Calculated properties

Within DFT-r2SCAN, CdMnS2 (P3m1) (remark: not the ground state) is found to have a total magnetic moment per atom of 1.25 Bohr magnetons per atom.

Within revPBE, Sr₂PbHfO₆ (strontium lead hafnium oxide) (No. 123) (remark: doubtful: it includes the strain energy of another functional's geometry) is found to have a formation energy from the elements of -2.32 eV per atom.

Within SevenNet-0 (machine-learned potential), LuAlO₃ (lutetium aluminum oxide) (No. 140) is found to have an average volume per atom of 10.0 Å^3/atom.

PdSe2 (Pa-3) was studied in r2SCAN+rVV10, where its electronic density of states near the Fermi level (within about 0.4 eV) equals 0.540 states/eV per atom.

Within PBE+U, ScNi₂F₈ (scandium nickel fluoride) (No. 121) is found to have a formation energy from the elements of -2.79 eV per atom.

Experimentally, unstrained AlCuO2 (R-3m) has a volume of 10.04 Å³/atom (diffraction). Within rigid-ion Morse (force field), delafossite AlCuO₂ (No. 166) (ε_biax = +1.2% in the (0001) plane) is found to have an average volume per atom of 10.1 Å^3/atom.

Within RPBE, MgZn2O3 (C222) (remark: doubtful: it includes the strain energy of another functional's geometry) is found to have a total energy with respect to the I4̄m2-ordered phase of -1.875 meV atom⁻¹.

HINaRb (No. 99) (under uniaxial strain of +2% in the [001] direction, other dimensions fixed) was studied in DFT-PBE, where its average nearest-neighbor distance equals 2.695 angstrom, its minimum first-shell distance around H equals 2.212 angstrom and its longest center-to-vertex distance in the H coordination polyhedron equals 2.212 angstrom.

Within vdW-DF-cx, Sn4S3Te5 (Pm) (remark: doubtful: it includes the strain energy of another functional's geometry) is found to have a formation energy from the elements of -0.22 eV per atom.

MgZn5Se3Te3 (P3m1) was studied in DFT-PBEsol, where its hole conductivity effective mass (directional harmonic mean) equals 0.241 m₀, its G_H equals 21.86 GPa, its E_Hill equals 57.65 GPa, its stiffness matrix element C11 equals 85.39 GPa and its stiffness matrix element C12 equals 40.21 GPa.

Within DFT-PBEsol, the Li-Cd compound Li₂Cd₅ (No. 127) is found to have an average volume per atom of 19.7 Å^3/atom.

Measurements on AlNi3 (Pm-3m) find an ordered moment of 0.075 μB (cubic Cu3Au type (L1_2), for Ni, magnetisation). Within DFT-r2SCAN, L12 AlNi₃ is found to have an electronic density of states near the Fermi level (within about 0.2 eV) of 0.576 states/eV per atom, a mean Fermi speed of 3.177 10⁵ m/s, a spin polarisation of the electronic states near the Fermi level of -62.66 % and a highest spin magnetic moment among all atomic sites of 0.330 μ_B.